Simulation summary

Q: What does r²SCAN give for Mg4Ta2O9 [P1]?
A: The formation energy from the elements is -3.06 eV per atom.

Q: What does r²SCAN give for Pt2PbTe [P-6m2, #187] (remark: with spin-orbit coupling)?
A: The energy above the convex hull of competing phases is 88 meV atom⁻¹.

Task: estimate the r2SCAN+rVV10 result for Rb2Ge2Se5 [P-43m, #215].
Answer: net magnetization 0.00 μB/atom

Task: estimate the r²SCAN result for Ba2Cu2HfS5(51-3) surface [C2/m, #12].
Answer: surface energy σ 0.44 J/m2

Task: estimate the r2SCAN+rVV10 result for the (012) surface of In4SbAs3 [P21/m].
Answer: surface energy σ 0.52 J/m2

Task: estimate the r2SCAN+rVV10 result for PdAl2Br8 [C2/m, #12].
Answer: mass density 3.88 g/cm³, energy above the convex hull of competing phases 14 meV atom⁻¹ and cohesive energy 3.16 eV per atom

Task: estimate the r2SCAN+U result for KCuO2 [Pnma].
Answer: compression modulus 37 GPa

Q: What does r²SCAN give for Sc15Ru8Pt8Si [F-43m, #216]?
A: The formation energy from the elements is -0.99 eV per atom.

Q: What does r²SCAN give for Ti2Nb3O7(PO4)3 [P2/c, #13]?
A: The volume per atom is 11.6 Å³/atom.

Q: What does r2SCAN+U give for Tl3Cu2AlMo4O16 [I-42d, #122]?
A: The net magnetization is 0.00 μB/atom.

Task: estimate the r²SCAN result for L12 HfPt3.
Answer: volume per atom 16.0 Å³/atom
Measurements on HfPt3 (P63/mmc) find a volume of 15.83 Å³/atom (diffraction).

Task: estimate the HSE result for Tl2SrS2 [R-3m, #166].
Answer: calculated E_g^dir 2.13 eV and calculated band gap including spin-orbit coupling 1.96 eV

Task: estimate the r²SCAN result for BaPtSi [P213, #198].
Answer: mass density 8.04 g/cm³, energy above the convex hull of competing phases -170 meV atom⁻¹, cohesive energy 5.21 eV per atom and electronic DOS g(E_F) 0.21 per eV per atom

Q: What does r2SCAN, by a search for non-collinear orders give for full-Heusler Fe2VSi?
A: The net magnetic moment (non-collinear calculation) is 0.00 μB per formula unit.

Q: What does r²SCAN give for Fe5Al8 [I4/m, #87]?
A: The maximum local magnetic moment is 2.55 Bohr magnetons, the magnetic polarization J is 0.00 T, the absolute value of the spin polarization at E_F is 0.00 % and the E(lowest non-FM order) − E(FM) is -20 meV per magnetic atom.

Q: What does r2SCAN+U give for Ni12Rh2O15 [C2/m]?
A: The compression modulus is 201 GPa.